Simulation summary

We ran PBE on VCoB [Pnma] and found that its density is 7.03 g cm⁻³, its energy relative to competing phases is 19 meV/atom, its atomization energy per atom is 6.10 eV per atom and its N(EF) is 0.97 per eV per atom.
We ran r2SCAN on double perovskite Ca₂MgOsO₆ and found that its max. atomic moment is 0.91 Bohr magnetons, its magnetization is 0.20 T, its modulus of the electron spin polarization P(EF) is 100 % and its magnetic energy difference ΔE = E_other − EFM (lowest-energy other order) is 10 meV per magnetic atom.
When GdScB4 [P6/mmm] is calculated with r2SCAN, the shear modulus G is 166 GPa and the Young's modulus is 379 GPa.
In experiments on Ba2Cu2ThS5 (C2/m), the volume is 23.49 Å³/atom (100 K, diffraction). When Ba₂Cu₂ThS₅ [C2/m, No. 12] is calculated with r2SCAN, the mean atomic volume is 24 Å3/atom.
We ran r2SCAN+D3 on perovskite calcium hafnium sulfide and found that its density is 4.86 g cm⁻³ and its energy relative to competing phases is 17 meV/atom.
Experiment gives MgTi2O5 (Cmcm) a volume of 11.37 Å³/atom (diffraction). When pseudobrookite-type magnesium dititanate is calculated with PBE, the mean atomic volume is 12 Å3/atom.
When MoOsIr [P2₁/m, No. 11] is calculated with r2SCAN, the bulk modulus B is 361 GPa.
When Fe5Ti9O26 [P-1] is calculated with r2SCAN+U, the net spin moment is 0.1 μB/atom.
We ran r2SCAN on LiNi2TiO6 [R3] and found that its mean atomic volume is 9 Å3/atom.
When TiVB3 [Pmma] is calculated with r2SCAN, the density is 5.02 g cm⁻³, the energy relative to competing phases is 19 meV/atom, the atomization energy per atom is 6.60 eV per atom and the N(EF) is 0.19 per eV per atom.
In the lab, HfO2 (P21/c) shows a volume of 11.53 Å³/atom (diffraction). We ran HSE06 on HfO₂ (hafnium oxide) [P4/nmm, No. 129] and found that its mean atomic volume is 10 Å3/atom.
When NaMnSn₂S₆ [P312, No. 149] is calculated with PBE, the calculated energy band gap is 0.0 eV.
We ran r2SCAN+U on GdTiSbO6 [P312] (remark: the magnetic order is undecided) and found that its max. atomic moment is 6.88 Bohr magnetons, its magnetization is 0.71 T and its magnetic energy difference ΔE = E_other − EFM (lowest-energy other order) is 0.0 meV per magnetic atom.
We ran r2SCAN on Na₃TlBr₄ [Pm3̄m, No. 221] and found that its ΔHf is -1.5 eV per atom.
When La₂NiCoO₆ [R3̄, No. 148] is calculated with r2SCAN+U, the density is 7.12 g cm⁻³ and the energy relative to competing phases is -15 meV/atom.
As measured, Tm2S3 (cubic) has a band gap of 2.43 eV. When Tm₂S₃ (thulium(III) sulfide) [Fddd, No. 70] is calculated with HSE06 (remark: 4f levels left out), the calculated energy band gap is 2.7 eV.
Experiment gives NaOH (P21/m) a volume of 10.98 Å³/atom (diffraction). We ran r2SCAN on monoclinic sodium hydroxide and found that its mean atomic volume is 10 Å3/atom.
We ran r2SCAN on VO(PO4) [P4/n] and found that its density is 3.37 g cm⁻³, its energy relative to competing phases is -76 meV/atom and its atomization energy per atom is 5.61 eV per atom.
When ZnMnO₂ [I4̄2d, No. 122] is calculated with r2SCAN+U, the ΔHf is -1.8 eV per atom.
We ran HSE06 on NaAcS₂ [R3̄m, No. 166] and found that its net spin moment is 0.0 μB/atom.
When MnZnSn [P4/nmm, No. 129] is calculated with r2SCAN, the max. atomic moment is 3.67 Bohr magnetons, the magnetization is 0.00 T, the modulus of the electron spin polarization P(EF) is 0.0 % and the magnetic energy difference ΔE = E_other − EFM (lowest-energy other order) is -13 meV per magnetic atom.
We ran r2SCAN+U on NiCo2TiO5 [P1] and found that its mean atomic volume is 10 Å3/atom.
We ran r2SCAN on LaZrSbO₆ [P312, No. 149] and found that its net spin moment is 0.0 μB/atom.
We ran HSE06 on Ca₂GeSiN₄ [C2, No. 5] and found that its calculated min. direct gap is 4.03 eV and its density is 3.46 g cm⁻³.